Simulation summary

Calculations on Fe5Co2Ni5 (C2/m) with r2SCAN meta-GGA yield a cell volume per atom of 11 A^3/atom.
With GW (G₀W₀@PBEsol), we obtain for a 2D slab of ScGeBiTe4 (remark: doubtful: the step to a band edge, which was taken from another method's bands, may not hold here) a computed minimum direct energy gap of 1.424 eV.
Calculations on ordered MoS0.5Se0.5Te (P3m1, no. 156) with PBEsol+DMFT yield a computed band gap Eg of 0.0 eV.
With PET-OMAD-S (machine-learned potential), we obtain for K2AgRhCl6 (Fm-3m) a longitudinal sound velocity vl (polycrystalline) of 3.969 km s⁻¹, an isotropic aggregate VS of 1.837 km s⁻¹ and a ΘD (elastic) of 213.1 K.
Calculations on Hf2TaTiCr8 (P-4m2) with MACE-MPA-0 (machine-learned potential) yield a B0 of 190 GPa.
Calculations on Mg3LaSc2 (P4/mmm) with GGA-PBEsol yield an E_f of 0.0 eV per atom.
Calculations on C6H9FO4 (P2_12_12_1, no. 19) (P = 6 GPa) with PET-MAD-S 1.6+D3(BJ) (machine-learned potential) yield a frequency of the lowest Γ-point optical mode (negative values denote imaginary frequencies) of 59.88 cm-1.
With HSE06 hybrid DFT, we obtain for WRu6Si5 (Cmmm, no. 65) a computed band gap Eg of 0.0 eV.
With GGA-PBEsol, we obtain for Zn2Si2P3Bi (C2, no. 5) a frequency of the lowest Γ-point optical mode (negative values denote imaginary frequencies) of 68.67 cm-1.
With r2SCAN meta-GGA, we obtain for CsLuCl2Br2 (R3m) (remark: doubtful) a conduction-band effective mass of 1.79 m0.
Calculations on Ru5CoPd3Pt (Pmm2, no. 25) with r2SCAN meta-GGA (remark: doubtful) yield a mean density of states in a window of roughly ±0.2 eV centred on EF of 1.230 states/eV per atom, a spin polarization near the Fermi level of 3.08 % and a largest atomic spin magnetic moment of 1.910 μB.
Experimentally, SiO2 (amorphous) has an electron mass of 0.5 m_e (film, tunnelling effective mass, thermally grown thin oxide, Fowler-Nordheim tunnelling). Calculations on α-cristobalite SiO2 (under +1.5% shear between [001] and [110]) with HSE06 hybrid DFT yield a conduction-band effective mass of 0.55 m0.
Calculations on GaNF (C2/m, no. 12) with rVV10 yield a D_calc of 3.009 g/cm^3, a unit-cell parameter a of 5.190 angstrom and a ⟨dNN⟩ (Ga site, 5-fold coordination) of 2.541 angstrom.
With r2SCAN+rVV10, we obtain for VN2S6 (R3, no. 146) a mean density of states in a window of roughly ±0.2 eV centred on EF of 0.394 states/eV per atom.
In the lab, unstrained SrCu2O2 (I41/amd) shows a = 5.48, c = 9.82 Å and a density of 5.51 g/cm³ (single crystal, direct density measurement). With r2SCAN meta-GGA, we obtain for SrCu2O2 (I4_1/amd, no. 141) (+1% (001) biaxial strain) a unit-cell parameter a of 5.511 angstrom, a c of 9.777 angstrom, a D_calc of 5.519 g/cm^3, an average nearest-neighbor distance of 1.961 angstrom, a shortest bond length from Sr to its first coordination sphere of 2.447 angstrom and a longest Sr bond length in the first coordination shell of 2.755 angstrom.
Calculations on Mn4Fe2GeSi (P-4m2) (-3.6% biaxial strain in the (001) plane) with GGA-PBEsol (remark: doubtful) yield a unit-cell parameter a of 3.804 angstrom, a c of 5.848 angstrom, a D_calc of 8.482 g/cm^3, an average nearest-neighbor distance of 2.388 angstrom, a shortest bond length from Mn to its first coordination sphere of 2.377 angstrom and a longest Mn bond length in the first coordination shell of 2.993 angstrom.